Calculations on Ni₄Pd₃ (I4/mmm) with r2SCAN yield a DOS within ~0.2 eV of EF of 0.832 states/eV per atom, a spin polarization near EF of -62.55 %, an arithmetic mean of the Voigt and Reuss shear moduli of 73.95 GPa, an aggregate Young's modulus Y (VRH) of 197.1 GPa, a C11 of 291.5 GPa and a C12 of 126.5 GPa.
With LDA, we obtain for AlMo₃ (Immm) a DOS within ~0.2 eV of EF of 0.731 states/eV per atom and an average Fermi velocity of 3.912 10⁵ m/s.
With PBEsol, we obtain for NbSn2 (I4/mmm) a DOS within ~0.2 eV of EF of 0.382 states/eV per atom, an average Fermi velocity of 5.887 10⁵ m/s and an energy relative to the Fddd phase of 41.48 meV/atom.
Calculations on Fe3Si (Fm-3m) (-1.5% uniaxial strain along [111]) with HSE06 yield a DOS within ~0.2 eV of EF of 0.253 states/eV per atom, a spin polarization near EF of -6.89 % and a maximum site-projected spin moment of 2.938 Bohr magnetons. In the lab, unstrained Fe3Si (Fm-3m) shows an ordered moment of 1.2 μB (for Fe).
Calculations on WInO4 (Cmmm) (-2% uniaxial strain along [010]) with AM05 yield a DOS within ~0.2 eV of EF of 0.223 states/eV per atom.
Calculations on Rh4CuAl5 (P4/mmm) (+2.4% biaxial strain in the (001) plane, other dimensions held) with LAK (remark: doubtful) yield a DOS within ~0.2 eV of EF of 0.274 states/eV per atom.
Calculations on CdCu₂O₃ (Cmmm) with BLYP yield a DOS within ~0.2 eV of EF of 0.309 states/eV per atom.
Calculations on GaSnBi₂ (Fm3̄m) with HSE06 yield a DOS within ~0.2 eV of EF of 0.576 states/eV per atom.
With r2SCAN+SOC, we obtain for Sc₅As₄S (I4/mmm) a DOS within ~0.2 eV of EF of 0.227 states/eV per atom.
With BEEF-vdW, we obtain for YNi₂In (P6₃/mmc) a DOS within ~0.2 eV of EF of 0.720 states/eV per atom.
With r2SCAN, we obtain for Sr₂Rh₂Ni (Immm) a DOS within ~0.2 eV of EF of 0.806 states/eV per atom.
Calculations on Co5Ge3 (Cmmm) (-1.2% biaxial strain in the (010) plane) with PBEsol yield a DOS within ~0.2 eV of EF of 0.637 states/eV per atom, a spin polarization near EF of -0.16 %, a maximum site-projected spin moment of 0.357 Bohr magnetons, a total energy per atom referenced to zero strain of 4.286 meV/atom and a mean biaxial stress (tension positive) of -4.947 GPa.
Calculations on In₂PdAu₃Sn₃ (P3m1) with HSE06 yield a DOS within ~0.2 eV of EF of 0.303 states/eV per atom.
Calculations on Pt3PdGe4 (Pm) (on the lattice of Pt3NiGe4) with OFR2 yield a DOS within ~0.2 eV of EF of 0.254 states/eV per atom.
With r2SCAN, we obtain for SiGe (I4̄m2) a DOS within ~0.2 eV of EF of 0.336 states/eV per atom and an average Fermi velocity of 13.66 10⁵ m/s.
With r2SCAN, we obtain for Pd₅Au (Cmmm) a DOS within ~0.2 eV of EF of 1.687 states/eV per atom.
Calculations on PdPtSi₂ (P4mm) (+0.5% strain applied along the [100] axis) with r2SCAN yield a DOS within ~0.2 eV of EF of 0.180 states/eV per atom, an average Fermi velocity of 7.646 10⁵ m/s, a total energy per atom referenced to zero strain of 0.144 meV/atom and a stress along the uniaxial loading direction (positive for tension) of 0.572 GPa.
With HSE03, we obtain for CuCo₅ (Cmmm) (ε_biax = +0.75% in the (100) plane) (remark: doubtful: the cells may be in different spin or electronic states, so their differences needn't come from the stated change) a DOS within ~0.2 eV of EF of 0.478 states/eV per atom, a spin polarization near EF of -57.91 % and a maximum site-projected spin moment of 2.061 Bohr magnetons.
With BLYP, we obtain for Ba₂CaTaO₆ (C2/m) (ε_biax = +0.5% in the (001) plane) a DOS within ~0.2 eV of EF of 0.940 states/eV per atom.
Calculations on Zr₄WN₄ (I4/m) with PBEsol yield a DOS within ~0.2 eV of EF of 0.216 states/eV per atom.
With HSE06, we obtain for Y₅As (R3̄m) a DOS within ~0.2 eV of EF of 1.003 states/eV per atom.
Calculations on Hf₂CrMn (Fm3̄m) with HSE06 yield a DOS within ~0.2 eV of EF of 0.200 states/eV per atom, a spin polarization near EF of -62.42 %, an arithmetic mean of the Voigt and Reuss shear moduli of 81.58 GPa, an aggregate Young's modulus Y (VRH) of 203.5 GPa, a C11 of 259.5 GPa and a C12 of 71.41 GPa.
Calculations on AmOCl (P4/nmm) with PBEsol (remark: doubtful) yield a DOS within ~0.2 eV of EF of 1.594 states/eV per atom and a spin polarization near EF of 100 %.
With LDA (VWN), we obtain for Mn₂CoIn (F4̄3m) (remark: doubtful) a DOS within ~0.2 eV of EF of 0.525 states/eV per atom, an average Fermi velocity of 1.714 10⁵ m/s, a spin polarization near EF of 28.25 % and a maximum site-projected spin moment of 2.923 Bohr magnetons.